First-principles data

In experiments on BN (hexagonal (layered), P63/mmc), the smallest direct gap is 6.42 eV (film, 300 K, photocurrent excitation spectroscopy).
Task: estimate the hybrid DFT (HSE06) result for BN (boron nitride) in P6̄m2, hexagonal (-1.5% [11̄00] uniaxial strain).
Answer: calculated min. direct gap 5.902 eV

Task: estimate the DFT (r2SCAN) result for YNb₂Al₄ intermetallic in I4/mmm, tetragonal.
Answer: formation energy per atom -0.49 eV per atom

Q: What does HISS give for La₂TiNbGe₂ (lanthanum titanium niobium germanide) in P4̄m2, tetragonal ((001)-plane biaxial strain: +2%)?
A: The calculated energy band gap is 0.00 eV.

Q: What does DFT-PBEsol give for SrNi2Si2 in I4/mmm (-2.4% biaxial strain in the (001) plane)?
A: The cell volume per atom is 15.8 A^3/atom.

Task: estimate the DFT (r2SCAN) result for Li₂YBiTe₄ (lithium yttrium bismuth telluride) in P2/m, monoclinic.
Answer: static relative permittivity 59.9

Q: What does mBEEF give for MnCo intermetallic in Pmma, orthorhombic ((001)-plane biaxial strain: +0.5%)?
A: The cell volume per atom is 9.9 A^3/atom.

Task: estimate the MACE-MPA-0 (machine-learned potential) result for Zr₆Ga₂FeN₃ (zirconium gallium iron nitride) in C2/m, monoclinic (remark: without LO-TO splitting).
Answer: highest Γ-point phonon frequency 379 cm⁻¹

Q: What does DFT-PBEsol give for Ba₂ScNaO₄ (barium scandium sodium oxide) in P4/mmm, tetragonal?
A: The C33 is 126.8 GPa, the C44 is 5.17 GPa and the ν_VRH is 0.352.

Task: estimate the DFT-PBEsol result for Cs₄AuCuAs₂ (cesium gold copper arsenide) in C2/m, monoclinic.
Answer: cell volume per atom 33.9 A^3/atom

Q: What does SevenNet-l3i5 (machine-learned potential) give for LuAlNb₂O₈ (lutetium aluminum niobium oxide) in Cm, monoclinic?
A: The lowest optical phonon frequency at Γ (imaginary shown as negative) is 84.23 cm⁻¹.

Task: estimate the PET-OMat-S (machine-learned potential) result for InMnGaF₆ (indium manganese gallium fluoride) in P312, trigonal.
Answer: lowest optical phonon frequency at Γ (imaginary shown as negative) 54.27 cm⁻¹

Task: estimate the hybrid DFT (HSE06) result for In₄PBiSb₂ in Amm2, orthorhombic (remark: without LO-TO splitting).
Answer: highest Γ-point phonon frequency 278 cm⁻¹

Q: What does DFT-PBEsol give for Al5P3NSb in R3m (remark: without LO-TO splitting)?
A: The highest Γ-point phonon frequency is 656 cm⁻¹.

Q: What does CAM-B3LYP+SOC give for YLu2F3Br6 in C2/m (-0.5% uniaxial strain along [001])?
A: The calculated energy band gap is 7.73 eV.

Q: What does hybrid DFT (HSE06) give for Nb₂Pd intermetallic in P4/nmm, tetragonal?
A: The formation energy per atom is -0.30 eV per atom.

Task: estimate the DFT-PBEsol result for CaIn₂B₂O₇ in R32, rhombohedral (under 2 GPa).
Answer: lowest optical phonon frequency at Γ (imaginary shown as negative) -112.7 cm⁻¹, orientationally averaged electronic relative permittivity εr,∞ 2.925, orientationally averaged refractive index in the long-wavelength limit 1.710 and signed birefringence (nε − nω) -0.028

Task: estimate the hybrid DFT (HSE06) result for La₄NiAl₃ intermetallic in Pmm2, orthorhombic (lattice fixed to that of La₄NiGa₃) (remark: without LO-TO splitting).
Answer: highest Γ-point phonon frequency 345 cm⁻¹

Q: What does hybrid DFT (HSE06) give for Sr₂RuGa intermetallic in R3m, rhombohedral?
A: The cell volume per atom is 33.1 A^3/atom.

Q: What does SevenNet-0 (machine-learned potential) give for In3NPAs in P3m1 (at 1 GPa)?
A: The cell volume per atom is 23.3 A^3/atom.

Task: estimate the DFT-PBEsol result for NbV₃Ni₈ intermetallic in Immm, orthorhombic (remark: doubtful: it relaxed to a cell whose proportions differ from the given one's by over 8%).
Answer: formation energy per atom -0.22 eV per atom

In the lab, LuRu (Pm-3m) shows a volume of 18.45 Å³/atom (diffraction).
Q: What does DFT (r2SCAN) give for LuRu intermetallic in Pm3̄m, cubic?
A: The cell volume per atom is 18.2 A^3/atom.

Q: What does PET-MAD-S 1.6 (machine-learned potential) give for Hf3NbCN3 in Immm (remark: without LO-TO splitting)?
A: The highest Γ-point phonon frequency is 618 cm⁻¹.

In experiments on BaSnO3 (Pm-3m), the refractive index is 1.92 (single crystal, at 1800 nm, melt-grown). In experiments on BaSnO3 (cubic perovskite, Pm-3m), the electronic permittivity is 3.39 (single crystal).
Q: What does DFT-PBEsol give for BaSnO3 in Cmcm?
A: The lowest optical phonon frequency at Γ (imaginary shown as negative) is -89.70 cm⁻¹, the orientationally averaged electronic relative permittivity εr,∞ is 4.519 and the orientationally averaged refractive index in the long-wavelength limit is 2.126.

Q: What does DFT-PBEsol give for V₄CoZn intermetallic in P4/mmm, tetragonal (remark: doubtful: the cell is unstable against strain in DFT)?
A: The C11 is 273.5 GPa, the C12 is 148.3 GPa, the C13 is 141.9 GPa, the C33 is 308.8 GPa and the C44 is 78.71 GPa.